Simulation summary

PBEsol predicts that an ultrathin sheet of AsIn2SbSe3Te3 (keeping the Ga2SbAsSe3Te3 lattice) has an average nearest-neighbor distance of 2.717 Å, a thickness d from the bottommost to the topmost atom of 6.990 Å and a mean distance between the indium site and the 4 closest atoms of 2.802 Å.
PBE predicts that Al2GaPtRu2 [Cmmm, orthorhombic] (under an applied pressure of 2.5 GPa) has a length of lattice vector a of 4.225 Å, a b of 12.64 Å, a cell length c of 3.094 Å, a crystal density of 10.47 g/cm3, an average nearest-neighbor distance of 2.580 Å and a shortest Ga nearest-neighbour distance of 2.567 Å.
MACE-MPA-0 (machine-learned potential) gives ordered YSc0.5In0.5N2 [P2/m, monoclinic] an enthalpy of formation of -1.26 eV atom⁻¹.
PBE predicts that ordered NbMoSe2.5S0.5 [Pm, monoclinic] ((001)-plane biaxial strain: +0.8%) has a d_max from Se to its first coordination shell of 3.069 Å and a strain perpendicular to the (001) plane of -0.347 %.
LDA gives C2MoNb [Pmm2, orthorhombic] ((001)-plane biaxial strain: -0.5%) a cell volume per atom of 10.6 Å3/atom.
PET-MAD-S 1.6 (machine-learned potential) predicts that Ge6HfTa2 [C222, orthorhombic] ((100)-plane biaxial strain: -3%) has a cell volume per atom of 15.7 Å3/atom.
HSE06 gives ordered CuIn0.5Ga0.5O2 [P-3m1, trigonal] (under an applied pressure of 12 GPa) a calculated energy gap of 2.11 eV.
PBE gives CdHgTe3Zn [P3m1, trigonal] a cell volume per atom of 34.2 Å3/atom.
r2SCAN gives BaO2STi [Pmm2, orthorhombic] (remark: doubtful) a reciprocal of the direction-averaged inverse hole effective mass of 0.847 m_0.
PBE+rVV10L predicts that Al2As3B4N3 [P3m1, trigonal] (remark: doubtful: it includes the strain energy of another functional's geometry) has an enthalpy of formation of 0.18 eV atom⁻¹.
r2SCAN predicts that GaN (+2% biaxial strain parallel to (0001), zero out-of-plane strain) has a reciprocal of the direction-averaged inverse hole effective mass of 0.385 m_0, a ΔE vs. the undeformed cell of 13.41 meV per atom and a half-trace of the in-plane stress tensor (compression negative) of 9.036 GPa. In experiments on unstrained GaN (wurtzite, P63mc), the hole mass is 0.8 m_e.
AM05 gives ordered TiSi0.75Ge0.25 [P2/m, monoclinic] (under an applied pressure of 15 GPa) a DOS within ~0.2 eV of E_F of 0.524 states/eV per atom.
PBEsol gives MoN2Nb [P-6m2, hexagonal] ((0001)-plane biaxial strain: +2%) a length of lattice vector a of 2.991 Å, a cell length c of 5.378 Å, a crystal density of 8.645 g/cm3, an average nearest-neighbor distance of 2.182 Å, a shortest Mo nearest-neighbour distance of 2.176 Å and a d_max from Mo to its first coordination shell of 2.176 Å.
MACE-MPA-0 (machine-learned potential) predicts that Ag2SiTe3 [Cc] has a bulk modulus of 35 GPa.
HSE06@PBE gives Ge2Te5Y2 [P-3m1, trigonal] a calculated energy gap of 1.40 eV.
PBEsol gives Se6SnTa3 [P6_3/mcm, hexagonal] (keeping the Ta3SnS6 lattice) a DOS within ~0.4 eV of E_F of 0.303 states/eV per atom.
PBE predicts that C2SmV [P6_3/mmc, hexagonal] has a length of lattice vector a of 3.413 Å and a cell length c of 10.14 Å.
PET-OMat-S (machine-learned potential) predicts that N6Nb5Ta [Pmm2, orthorhombic] ((100)-plane biaxial strain: +1%) has a ΔE vs. the undeformed cell of 4.859 meV per atom and a half-trace of the in-plane stress tensor (compression negative) of 6.961 GPa.
PBE gives CrFeGe [P6_3/mmc, hexagonal] a calculated energy gap of 0.00 eV.
WC gives rutile O2W [P4_2/mnm, tetragonal] a cell volume per atom of 11.0 Å3/atom. Experimentally, O2W (P21/c) has a volume of 11.09 Å³/atom (diffraction).
PBE gives Al2BiLaO6 [I-42m, tetragonal] (+1.5% biaxial strain parallel to (001), zero out-of-plane strain) a ΔE vs. the undeformed cell of 5.562 meV per atom and a half-trace of the in-plane stress tensor (compression negative) of 5.557 GPa.
LDA predicts that ordered Ge0.5Si0.5O2 [Cmmm, orthorhombic] has a calculated energy gap of 3.39 eV.
HSE06@PBE gives Cl6Cs2InLi [P4/mmm, tetragonal] a calculated energy gap of 2.28 eV.
PBE predicts that Cd3SSe2 [I4/mmm] has an enthalpy of formation of -0.49 eV atom⁻¹.
PBE predicts that NiAs-type CrSb [P6_3/mmc, hexagonal] (under uniaxial strain of -1% in the [11-20] direction) has a cell length c of 5.896 Å, a crystal density of 7.031 g/cm3, an average nearest-neighbor distance of 2.743 Å, a shortest Cr nearest-neighbour distance of 2.743 Å, a d_max from Cr to its first coordination shell of 2.948 Å and an average lateral strain of 0.320 %. In the lab, unstrained CrSb (NiAs type, P63/mmc) shows a = 4.13, c = 5.45 Å. In the lab, unstrained CrSb (P63/mmc) shows a density of 7.11 g/cm³.
vdW-DF predicts that B4Co3FeY2 [C222, orthorhombic] has a calculated energy gap of 0.00 eV.
MACE-MPA-0 (machine-learned potential) predicts that LuO4Ta [P-4m2, tetragonal] (remark: without LO-TO splitting) has an ω_max(Γ) of 657 cm-1.
MACE-MPA-0 (machine-learned potential) predicts that CdS4Sc2 [Aem2, orthorhombic] has a transverse sound velocity v_t of the polycrystalline aggregate of 1.768 km/s and a θ_D from elastic constants of 195.8 K.
r2SCAN predicts that ordered Hf0.5Zr0.5TiMoN3 [Pm, monoclinic] ((001)-plane biaxial strain: +2%) has a cell volume per atom of 10.8 Å3/atom.
BLYP gives HfZrW3Ti3Si8 [Pmm2] (+2.4% biaxial strain in the (001) plane) a DOS within ~0.4 eV of E_F of 0.561 states/eV per atom.
LDA gives Re3S4Cl [P-1] (remark: doubtful) an average electron effective mass of 1.16 m_0.
PW91 gives ordered AgTa0.5Nb0.5O3 [R-3, rhombohedral] a calculated min. direct gap of 1.519 eV.